GGA-PBEsol run on Ba2IrNiZn6 (R-3m) finished: volume = 21 Å³ per atom
MACE-MPA-0 (machine-learned potential) run on Sb4Te3 (R-3m), uniaxial strain ε = -4.5% along [11-20] finished: volume = 33 Å³ per atom
PBEsol+DMFT run on Fe6Sc2N (P4/mmm), on the lattice of Fe6Ga2N finished: largest lasting moment of a d shell in the paramagnet = 1.318 μB, largest instantaneous moment of a d shell = 2.083 μB, mass enhancement of the quasiparticles = 2.386
rigid-ion Morse (force field) run on MgZnO2 (C2/m), +1.5% biaxial strain in the (001) plane finished: volume = 9 Å³ per atom
HSE06 run on Sr2MgAl7 (P-4m2) finished: formation energy = -0.3 eV per atom
PET-OMat-S (machine-learned potential) run on Tm2PdPtBi2 (P-4m2) finished: formation energy = -0.9 eV per atom
PET-OMat-S (machine-learned potential) run on MoPt3Si5 (P3m1) finished: volume = 17 Å³ per atom
HSE06 run on MgGeO3 (Pbca) finished: calculated smallest direct gap = 5.030 eV, hole mass (harmonic mean over directions) = 6.300 m_e [measured: optical gap 5.68 eV (polycrystal, 295 K, diffuse reflectance)]